* cubic Pt2CuPb (space group Fm-3m, no. 225): DFT (PBEsol) volume per atom 16.3 Å3/atom
* MoReTe4 (space group P-6m2): PBE+D3(BJ) volume per atom 24.2 Å3/atom
* cubic BaTiO3 (space group Pm-3m, no. 221), uniaxially strained by -2.4% along [110]: r2SCAN meta-GGA volume per atom 12.6 Å3/atom; vs observed: unstrained BaTiO3 (Pm-3m): volume = 12.86 Å³/atom (diffraction)
* tetragonal Sr2AlTaO6 (space group P4/mmm, no. 123), 8 GPa: MACE-MPA-0 (machine-learned potential) volume per atom 11.9 Å3/atom
* trigonal Zn2SeTe (space group P3m1, no. 156), biaxially strained by +1% in the (10-10) plane: Stillinger-Weber (force field) volume per atom 25.9 Å3/atom
* monoclinic Y2Al2GeSi (space group C2/m, no. 12), biaxially strained by +3% in the (100) plane: DFT (PBE) volume per atom 21.1 Å3/atom
* Mn3Ga (space group Pm-3n): SevenNet-0 (machine-learned potential) volume per atom 11.6 Å3/atom
* GeHf5N8 (space group I-4), -2% biaxial strain in the (001) plane: DFT (PBE) volume per atom 14.8 Å3/atom